Computed values

PBEsol run on tetragonal Ti-Co-Al compound TiCo4Al3 in I4/mmm (remark: without LO-TO splitting) finished: ω_max(Γ) = 387 cm⁻¹
optB88-vdW run on tetragonal strontium acetylide (SrC2) in P42/mnm (remark: without LO-TO splitting) finished: ω_max(Γ) = 1864 cm⁻¹; vs lab value: SrC2 (I4/mmm): highest zone-centre phonon = 1850 cm⁻¹ (powder)
HISS run on tetragonal Fr4Na4Te3Se in I4mm, +3% uniaxial strain along [110] (remark: without LO-TO splitting) finished: ω_max(Γ) = 183 cm⁻¹
r2SCAN run on orthorhombic SrMg2Ti2O7 (strontium magnesium titanium oxide) in Imm2, -3% uniaxial strain along [100], other dimensions held (remark: without LO-TO splitting) finished: ω_max(Γ) = 796 cm⁻¹
r2SCAN+rVV10 run on SnO in Pca21, at 6 GPa (remark: without LO-TO splitting) finished: ω_max(Γ) = 493 cm⁻¹
r2SCAN run on cubic Sr6ZrSe8 (strontium zirconium selenide) in Fm-3m (remark: without LO-TO splitting) finished: ω_max(Γ) = 190 cm⁻¹
HSE06 run on orthorhombic La-In compound La3In2 in Immm (remark: without LO-TO splitting) finished: ω_max(Γ) = 148 cm⁻¹
r2SCAN run on monoclinic CsKIn2O2 (cesium potassium indium oxide) in Cm, +2.4% shear strain between [001] and [010] (remark: without LO-TO splitting) finished: ω_max(Γ) = 399 cm⁻¹
r2SCAN+D3(BJ) run on 3R-tantalum disulphide, +2% biaxial strain in the (0001) plane (remark: without LO-TO splitting) finished: ω_max(Γ) = 402 cm⁻¹; vs lab value: unstrained TaS2 (2H, P63/mmc): highest zone-centre phonon = 404 cm⁻¹ (single crystal, 300 K, Raman spectroscopy)
PET-OMat-S (machine-learned potential) run on orthorhombic KNa2CaH5 (potassium sodium calcium hydride) in Immm (remark: without LO-TO splitting) finished: ω_max(Γ) = 1394 cm⁻¹
PBEsol run on monoclinic CaPtAs2O8 in C2/m (remark: without LO-TO splitting) finished: ω_max(Γ) = 913 cm⁻¹
r2SCAN run on Sc3Pt2Al in Immm, -3% biaxial strain in the (001) plane (remark: without LO-TO splitting) finished: ω_max(Γ) = 407 cm⁻¹
PBEsol run on trigonal Sc2AlN3 (scandium aluminum nitride) in P-3m1 (remark: without LO-TO splitting) finished: ω_max(Γ) = 701 cm⁻¹
PET-MAD-S 1.6 (machine-learned potential) run on SrPdO3 in P63mc (remark: without LO-TO splitting) finished: ω_max(Γ) = 639 cm⁻¹
MACE-MPA-0 (machine-learned potential) run on In2Al4P3Sb3 in P3m1, -1% biaxial strain in the (11-20) plane (remark: without LO-TO splitting) finished: ω_max(Γ) = 417 cm⁻¹
LDA run on tetragonal Ti-In compound Ti3In in I4/mmm, +2% uniaxial strain along [001] (remark: without LO-TO splitting) finished: ω_max(Γ) = 272 cm⁻¹